Q: What does DFT-PBEsol give for La2PtNi3 [R-3m, #166]?
A: The atomic volume is 16.8 Å^3/atom.

Task: estimate the DFT-r2SCAN result for Y2Mo2C3 [C2/m, #12].
Answer: atomic volume 14.9 Å^3/atom

When C8H12Cl4N4O2V2 (P-1) at ambient pressure is measured, the volume is 13.76 Å³/atom (120 K, diffraction).
Task: estimate the r2SCAN+rVV10 result for C8H12Cl4N4O2V2 [P-1, #2] (0.5 GPa).
Answer: atomic volume 12.2 Å^3/atom

Task: estimate the DFT-PBEsol result for BaSrCrSnO6 [F-43m] (-1.5% biaxial strain in the (001) plane).
Answer: atomic volume 12.3 Å^3/atom

Task: estimate the SevenNet-0 (machine-learned potential) result for W2ZnC [R-3m] (remark: doubtful: it relaxed to a cell whose proportions differ from the given one's by over 8%).
Answer: atomic volume 13.5 Å^3/atom

Task: estimate the SevenNet-0 (machine-learned potential) result for Mg3SnZn3O7 [R3m, #160].
Answer: atomic volume 13.1 Å^3/atom

Task: estimate the DFT-r2SCAN result for RhPd4Zn5 [P4/mmm, #123] ([001] axis strained uniaxially by +3%).
Answer: atomic volume 13.9 Å^3/atom

Task: estimate the EAM (force field) result for TaPd7 [C2/m, #12].
Answer: atomic volume 15.2 Å^3/atom

Experimentally, LuZn (Pm-3m) has a volume of 21.27 Å³/atom (diffraction).
Q: What does CHGNet 0.3.0 (machine-learned potential) give for B2 LuZn?
A: The atomic volume is 21.5 Å^3/atom.

Task: estimate the rMS-RPBEl result for WCo2Zn [P4/mmm] (-1.6% biaxial strain in the (001) plane).
Answer: atomic volume 12.1 Å^3/atom

Task: estimate the SevenNet-0 (machine-learned potential) result for Ag4PtCu3 [C2/m, #12].
Answer: atomic volume 15.6 Å^3/atom

Q: What does DFT (LDA) give for ordered YTe0.5S0.5 [R-3m, #166]?
A: The atomic volume is 23.4 Å^3/atom.

Q: What does rVV10 give for C14H16N2Se6 [P-1, #2] (4 GPa)?
A: The atomic volume is 10.2 Å^3/atom.

In experiments on MoIr (Pmma), the volume is 14.64 Å³/atom (diffraction).
Task: estimate the OFR2 result for B19 MoIr [Pmma, #51].
Answer: atomic volume 14.6 Å^3/atom

Q: What does DFT-PBEsol give for RuCo3Ni2 [Amm2, #38]?
A: The atomic volume is 10.9 Å^3/atom.

Q: What does DFT-PBEsol give for Ti6Bi2P [P-62m, #189]?
A: The atomic volume is 17.7 Å^3/atom.

Measurements on Ba3Nb2O8 (R-3m) at ambient pressure find a volume of 17.29 Å³/atom (diffraction).
Task: estimate the DFT-HSE06 result for palmierite-type Ba3Nb2O8 (3 GPa).
Answer: atomic volume 16.8 Å^3/atom

Task: estimate the TM result for TiCu3 [Fm-3m, #225].
Answer: atomic volume 12.4 Å^3/atom

Task: estimate the r2SCAN+rVV10 result for TiMn2Se6 [P-3m1, #164] (3 GPa).
Answer: atomic volume 20.0 Å^3/atom

Q: What does rev-vdW-DF2 give for V2MnS4Se2 [P3m1, #156]?
A: The atomic volume is 18.0 Å^3/atom.

Task: estimate the DFT-PBEsol result for PtCo2PdNi4 [Pmmm, #47] ([100] axis strained uniaxially by -0.5%).
Answer: atomic volume 11.6 Å^3/atom

Task: estimate the MACE-MPA-0 (machine-learned potential) result for Cd2EuSb2 [P-3m1, #164].
Answer: atomic volume 30.2 Å^3/atom

Task: estimate the DFT-PBEsol result for In3Al2N2As3 [R3m, #160] ((0001) plane strained biaxially by +1.2%).
Answer: atomic volume 20.9 Å^3/atom

Task: estimate the DFT-PBEsol result for Ti6Cd2P [P-62m, #189].
Answer: atomic volume 16.9 Å^3/atom